* LaScS$_{2}$ in #160, at the lattice parameters of LaYS$_{2}$: GGA-PBEsol (remark: doubtful) mean Fermi velocity 3.202 10⁵ m/s
* Ti2RhZn in Fm-3m: PET-OMAD-S (machine-learned potential) lowest optical phonon at the zone centre (negative if imaginary) 69.31 cm⁻¹
* ScRh$_{2}$Ni in #123: HSE bulk modulus 189 GPa
* Ca$_{2}$Zn$_{2}$SiAs in #187: r²SCAN (remark: without LO-TO splitting) highest zone-center phonon 338 cm⁻¹
* Ta$_{4}$Cu$_{3}$AgAl$_{4}$ in #10: MACE-MPA-0 (machine-learned potential) transverse speed of sound in a polycrystal 3.032 km/s, elastic Debye temperature 408.7 K
* ZrPdSn in #216: r²SCAN (remark: doubtful: two programs disagree under PBEsol) volume 21.5 Å³ per atom; vs measured: volume = 21.05 Å³/atom (diffraction)
* LuSc3O6 in R3: DFT-LDA electron effective mass 1.86 electron masses
* Ca$_{4}$N$_{2}$ClI in #187, -2% uniaxial deformation along [11$\bar{2}$0]: GGA-PBEsol lowest optical phonon at the zone centre (negative if imaginary) 63.15 cm⁻¹
* Cd$_{3}$Zn$_{2}$Se$_{3}$STe in #8: GGA-PBEsol transverse speed of sound in a polycrystal 1.876 km/s, elastic Debye temperature 211.9 K, hole mass (harmonic mean over directions) 0.495 m_e
* ScGe2SbSeS4 in Cm: PET-OMat-S (machine-learned potential) volume 24.0 Å³ per atom
* CdSc$_{4}$Zr in #123: SCAN+rVV10 density of states within about 0.4 eV of the Fermi level 1.322 states/eV per atom
* Au$_{3}$SF$_{2}$ in #71: vdW-DF3-opt1 volume 16.8 Å³ per atom
* Ca$_{2}$AlBiO$_{6}$ in #87: GGA-PBEsol formation energy -2.35 eV per atom
* TiSiO$_{4}$ in #141: PET-OMat-S+D3(BJ) (machine-learned potential) volume 9.8 Å³ per atom
* NaIn$_{2}$GaI$_{4}$ in #10, -1.5% uniaxial deformation along [001]: r²SCAN lowest optical phonon at the zone centre (negative if imaginary) 24.02 cm⁻¹, mean electronic relative permittivity 6.006, long-wavelength refractive index (mean over directions) 2.451
* rock salt CdO, -2.4% [001] uniaxial strain, lateral dimensions fixed: GGA-PBEsol density of states within about 0.2 eV of the Fermi level 0.171 states/eV per atom, mean Fermi velocity 2.329 10⁵ m/s, energy relative to the unstrained cell 5.450 meV/atom, uniaxial stress, positive in tension -5.930 GPa
* Ga$_{2}$Al$_{2}$N$_{3}$P in #156: HSE lowest optical phonon at the zone centre (negative if imaginary) 77.16 cm⁻¹
* RbBe2BO3F2 in R32: M06-SX theoretical band gap 8.36 eV; vs measured: optical gap = 8.18 eV (UV absorption edge)
* In$_{3}$Al$_{2}$GaSb$_{6}$ in #157, (0001) biaxial strain, ε = +0.75%: GGA-PBEsol energy relative to the unstrained cell 1.116 meV/atom, mean in-plane stress, positive in tension 0.743 GPa
* Ba$_{3}$Au$_{2}$Hg$_{2}$As$_{4}$ in #164: TASK theoretical band gap 0.00 eV
* H3OCl in R3m: HSE06+D3 (remark: doubtful: two programs disagree under rVV10) volume 11.6 Å³ per atom
* La$_{6}$Te$_{4}$SO in #12, at 4 GPa: PET-MAD-S 1.6 (machine-learned potential) lowest optical phonon at the zone centre (negative if imaginary) 50.61 cm⁻¹
* Zn$_{6}$S$_{5}$O in #6: GGA-PBEsol (remark: without LO-TO splitting) highest zone-center phonon 447 cm⁻¹
* MgCoSb in #216: mBEEF density of states within about 0.2 eV of the Fermi level 0.815 states/eV per atom, mean Fermi velocity 4.885 10⁵ m/s
* MgGa$_{2}$Se$_{4}$ in #166: HSE06+D3(BJ) theoretical band gap 1.31 eV; vs measured: band gap = 2.2 eV (290 K, optical absorption)
* TaTi$_{2}$Mo$_{9}$ in #71: r²SCAN density of states within about 0.4 eV of the Fermi level 0.677 states/eV per atom, highest zone-centre vibration of the computed cell 295.9 cm⁻¹, energy of mixing from TaMo3 and TiMo3 in the Fm-3m structure -3.366 meV/atom
* SrAl$_{2}$SnO$_{6}$ in #148: HSE06+BSE binding energy of the lowest direct exciton 0.760 eV, energy of the lowest bright exciton 5.035 eV, refractive index at 589 nm with excitons 1.772
* TaMn$_{4}$Ru in #216: r2SCAN+rVV10 formation energy 0.10 eV per atom
* wolframite-type InVO$_{4}$: DD-PBE0 theoretical band gap 3.01 eV
* HgScAu2Si2 in P-6m2, +3% biaxial strain in the (0001) plane: GGA-PBEsol (remark: without LO-TO splitting) highest zone-center phonon 293 cm⁻¹
* pyrite-type PbO2 in Pa-3: HISS theoretical band gap 0.85 eV; vs measured: PbO2 (β, P42/mnm): optical gap = 1.7 eV
* Mg$_{3}$GaN$_{3}$ in #123: HISS lowest optical phonon at the zone centre (negative if imaginary) 137.9 cm⁻¹